Computed values

| Formula | Space group | System | measured | Method | Remark | V/N [Å3/atom] |
|---|---|---|---|---|---|---|
| HgMgGe₂P₄ | #82 | [001] axis strained uniaxially by +1.2% | - | PBEsol+D3 | - | 21.7 |
| SnAl₂ZnN₄ | #6 | - | - | HSE06 hybrid DFT | - | 11.9 |
| VMnSrBaO₆ | #216 | - | - | TM | doubtful | 11.6 |
| Cu4MgHgSn2Se4Te4 | Amm2 | - | - | PET-OMat-S (machine-learned potential) | - | 27.9 |
| 87R-SiC | - | biaxial ε∥ = +2.4%, (11-20) plane | unstrained SiC (R3m): volume 10.36 Å³/atom (diffraction) | PET-OMat-S+D3(BJ) (machine-learned potential) | - | 10.7 |
| ZnBa₃N₂O | #123 | - | - | HSE06 hybrid DFT | - | 22.0 |
| La₄GeZrO₁₀ | #38 | - | - | r2SCAN meta-GGA | - | 16.9 |
| RbPrO2 | R-3m | - | - | r2SCAN meta-GGA | - | 18.8 |
| SnAlAuSe₄ | #82 | - | - | r2SCAN meta-GGA | - | 26.9 |
| C₇H₆Cl₄N₂O₂ | #9 | under 8 GPa pressure | C7H6Cl4N2O2 (Cc) at ambient pressure: volume 13.28 Å³/atom (295 K, diffraction) | HSE06+D3 | - | 10.2 |
| tetragonal ReCsO₄ | #141 | under 6 GPa pressure | - | DFT (PBEsol) | - | 17.5 |
| CuFe₂Zr₃ | #65 | biaxial ε∥ = -1%, (001) plane | - | DFT (PBEsol) | - | 15.6 |
| ordered GaTe₀.₂₅S₀.₇₅ | #6 | P1-ordered, unlike-pair fraction 39% | - | SevenNet-0+D3(BJ) (machine-learned potential) | - | 23.6 |
| ZrMoS2Te2 | P-6m2 | - | - | vdW-DF-cx | - | 22.2 |
| Ni₇Cr | #123 | - | - | r2SCAN meta-GGA | doubtful | 10.8 |
| GaZn₂LiS₄ | #121 | - | - | MACE-MPA-0+D3(BJ) (machine-learned potential) | - | 19.5 |
| ZrAu₃NaTe₄ | #44 | - | - | vdW-DF3-opt2 | - | 30.5 |
| SnZn₂GeN₄ | #31 | - | - | PET-MAD-S 1.6 (machine-learned potential) | - | 12.3 |
| CuSrS₂ | #123 | - | - | DFT (PBEsol) | - | 21.2 |
| B2 CoSi | - | - | - | DFT-LDA | - | 10.2 |
| HgNi₂AgSc₄ | #166 | - | - | DFT (PBEsol) | - | 17.7 |
| Sn₂Ba₃O₇ | #65 | biaxial ε∥ = -1.6%, (100) plane | - | HSE06 hybrid DFT | - | 15.6 |
| CdPt₂Sc | #123 | under 20 GPa pressure | - | r2SCAN meta-GGA | - | 15.7 |
| InZn₄Cu₅ | #123 | [110] axis strained uniaxially by +0.8% | - | MACE-MPA-0 (machine-learned potential) | - | 13.9 |
| CdCr2VO6 | R3 | - | - | MACE-MPA-0 (machine-learned potential) | - | 11.1 |
| PtTaHf₂S₈ | #156 | - | - | rVV10 | - | 21.2 |
| AuNb | #62 | - | - | DFT (PBEsol) | - | 17.3 |
| CaSiF₆ | #148 | [0001] axis strained uniaxially by -1% | - | HSE06 hybrid DFT | doubtful: the pseudopotential, basis or grid may have caused an error | 15.0 |
| C₁₀H₁₄O₄Pt | #2 | - | volume 9.54 Å³/atom (200 K, diffraction) | HSE06+D3 | - | 9.3 |
| Mo₅Ta₃ | #44 | biaxial ε∥ = -1%, (100) plane | - | r2SCAN meta-GGA | - | 16.2 |
| ordered InP₀.₅As₀.₅ | #6 | biaxial ε∥ = +0.5%, (100) plane | - | PET-OMAD-S (machine-learned potential) | - | 26.9 |
| Ga₂S₂Te | #109 | [100] axis strained uniaxially by +0.5% | - | SevenNet-l3i5 (machine-learned potential) | - | 27.2 |